DFT results

With hybrid DFT (HSE06), we obtain for triclinic Ag7F5 (P-1, #2) an atomic volume of 16 A^3/atom.

With r2SCAN+rVV10, we obtain for rhombohedral CsBaAu3Sb2 (R-3m, #166) a magnetization M of 0.0 Bohr magnetons per atom.

Calculations on hexagonal LuGaO2 (P6_3/mmc, #194) with DFT (r2SCAN) yield an atomic volume of 15 A^3/atom.

With DFT (r2SCAN), we obtain for NbV2 (Fd-3m) a volumetric mass density of 7.15 g/cc, an energy above the convex hull of competing phases of 14 meV per atom, a cohesive energy (E_coh) of 5.31 eV atom⁻¹ and a D(EF) of 1.80 per eV per atom.

With hybrid DFT (HSE06), we obtain for trigonal CsAsTeO6 (P312, #149) a HSE06 bulk modulus of 63 GPa, a shear modulus calculated with the HSE06 hybrid functional of 30 GPa and a modulus of elasticity (HSE06) of 77 GPa.

Calculations on rhombohedral KPt3PbS2 (R-3m, #166) with r2SCAN+rVV10 yield a volumetric mass density of 9.19 g/cc, a cohesive energy (E_coh) of 4.55 eV atom⁻¹ and a D(EF) of 0.666 per eV per atom.

With DFT-PBE, we obtain for orthorhombic TmFeNi3B4 (Pmm2, #25) a volumetric mass density of 8.36 g/cc, an energy above the convex hull of competing phases of 42 meV per atom and a D(EF) of 0.43 per eV per atom.

With a Pourbaix diagram (r2SCAN, with tabulated energies of ions and oxides), we obtain for rutile niobium(IV) oxide (P4_2/mnm, #136) a worst-case Pourbaix instability (pH = 2, E = 0.9 to 1.5 V) of 0.63 eV atom⁻¹.